Calculated properties

According to DFT (PBEsol), Mg substituting for In in In2GaAlO6 [P-6m2] (16.7% Mg) has a computed widest DOS gap near the Fermi level E_F of 2.117 eV and a computed HOMO-LUMO gap of 0.000 eV.

At the DFT (PBEsol) level, PtBi2(100) surface [I4/mmm] (5.1 Å slab) shows an average nearest-neighbor distance ⟨d_NN⟩ of 2.854 Å, a slab thickness between the outermost nuclei of 2.994 Å and a shortest nearest-neighbor distance of 2.802 Å.

According to DFT (PBE), Ta2TiC3(10-10) surface [P-3m1] (8.1 Å slab) has an E_vac − E_F of 4.32 eV.

According to r2SCAN+D3(BJ), ordered Hg0.5Zn0.5Se(10-10) surface [P63mc] (10.8 Å slab) (remark: doubtful: it includes the strain energy of another functional's geometry) has a surface energy per unit area of 0.39 J m-2.

According to HSEsol, 2H-MoSe2 has a computed widest DOS gap near the Fermi level E_F of 1.328 eV and a computed HOMO-LUMO gap of 1.328 eV. As measured, MoSe2 (P63/mmc) has a band gap of 1.08 eV (2H, 300 K, photocurrent spectroscopy).

At the r2SCAN meta-GGA level, a neutral vacancy on the chlorine sublattice (V_Cl) in Cs2CoNiCl6 [P-3m1] (30-atom supercell) shows a total magnetization of the cell of 14 Bohr magnetons and a maximum site-projected spin moment of 2.597 Bohr magnetons.

At the DFT-LDA level, FeSi-type CoSi(001) surface (4.4 Å slab) (remark: doubtful: it includes the strain energy of another functional's geometry) shows a surface energy per unit area of 2.30 J m-2.

At the HSE06 hybrid DFT level, hexagonal LaCl3(0001) surface (4.3 Å slab) shows an ionization energy of 9.22 eV.